r2SCAN+rVV10 gives CaTm$_2$Te$_4$ (space group P2/m) a volume per atom of 33.4 Å³/atom. r²SCAN predicts that ZrMoGe (space group Pnma) has a volume per atom of 17.5 Å³/atom. DFT-LDA gives HgZn3Se4 (space group P-43m) a volume per atom of 23.0 Å³/atom. r2SCANh predicts that IrGa$_3$ (space group P4$_2$/mnm) has a volume per atom of 17.4 Å³/atom. r²SCAN gives Ba$_2$Cu$_2$Cd$_2$S$_5$ (space group C2/m) a volume per atom of 22.5 Å³/atom. r²SCAN gives ordered In$_{0.25}$Al$_{0.75}$N (space group Cm) a volume per atom of 11.6 Å³/atom. r2SCAN+rVV10 predicts that Tl$_2$BeCl$_4$ (space group Pnma) has a volume per atom of 25.5 Å³/atom. r²SCAN predicts that La2Zn6Ge3 (space group P-62m) has a volume per atom of 19.2 Å³/atom. In the lab, La2Zn6Ge3 (P-62m) shows a volume of 19.41 Å³/atom (diffraction). r2SCAN+rVV10 predicts that BaCuGa$_3$ (space group Cmcm) has a volume per atom of 20.9 Å³/atom. r2SCAN0 predicts that Y8RuSi7O28 (space group Cm) has a volume per atom of 13.1 Å³/atom. HSE predicts that Tb(SeO3)F (space group P21/m) has a volume per atom of 17.0 Å³/atom. r²SCAN predicts that Mg$_2$TiRh$_3$ (space group P$\bar{3}$m1) has a volume per atom of 14.5 Å³/atom. GGA-PBEsol predicts that TiSnSb (space group Fddd) has a volume per atom of 21.1 Å³/atom. Experimentally, it has a volume of 21.56 Å³/atom (diffraction). r²SCAN gives Ba$_2$Cu$_2$CoO$_2$S$_2$ (space group I4/mmm) a volume per atom of 17.3 Å³/atom. r2SCAN+rVV10 predicts that Ca$_2$Eu$_2$Mg$_2$N (space group I4$_1$/amd) has a volume per atom of 27.8 Å³/atom. vdW-DF-cx gives Bi$_2$In$_2$Te$_5$ (space group P$\bar{3}$m1) a volume per atom of 32.0 Å³/atom. r²SCAN gives Sm$_2$NiRh (space group P2$_1$/m) a volume per atom of 21.5 Å³/atom. r²SCAN gives La$_5$AlSi$_2$O$_{13}$ (space group Pm) a volume per atom of 14.2 Å³/atom. rev-vdW-DF2 predicts that BiGaSe$_3$ (space group Ama2) has a volume per atom of 29.3 Å³/atom. r2SCANh gives Be$_{15}$SnSi$_{16}$As$_{32}$ (space group I$\bar{4}$) a volume per atom of 19.1 Å³/atom. r²SCAN gives K2MnSe2 (space group Ibam) a volume per atom of 30.1 Å³/atom. When it is measured, the volume is 30.44 Å³/atom (diffraction). r²SCAN predicts that RhHf$_7$(P$_2$O$_7$)$_8$ (space group P1) has a volume per atom of 14.2 Å³/atom. r2SCAN+U+rVV10 predicts that Sr$_{12}$Mn$_6$O$_{23}$ (space group P$\bar{1}$) has a volume per atom of 13.1 Å³/atom. r²SCAN gives Sn$_3$Mo$_{15}$Se$_{19}$ (space group P2$_1$/m) a volume per atom of 22.7 Å³/atom. r²SCAN gives BeGeAs$_2$ (space group I$\bar{4}$2d) a volume per atom of 19.8 Å³/atom. r²SCAN predicts that CeHfNi$_2$ (space group Amm2) has a volume per atom of 17.8 Å³/atom. r²SCAN gives CuCdAlTe$_3$ (space group Cm) a volume per atom of 29.8 Å³/atom. r2SCAN+rVV10 predicts that In$_3$Te$_4$ (space group R$\bar{3}$m) has a volume per atom of 35.4 Å³/atom. r²SCAN predicts that Ag2CuTaTe4 (space group P-42m) has a volume per atom of 31.0 Å³/atom. r2SCAN+rVV10 predicts that ScCuSn (space group P6$_3$mc) has a volume per atom of 18.8 Å³/atom. GGA-PBEsol predicts that Sr$_3$Au$_4$Al$_4$ (space group I$\bar{4}$3m) has a volume per atom of 23.1 Å³/atom. r²SCAN gives monoclinic HfO2 (space group P21/c) a volume per atom of 11.5 Å³/atom. Experiment gives it a volume of 11.53 Å³/atom (diffraction).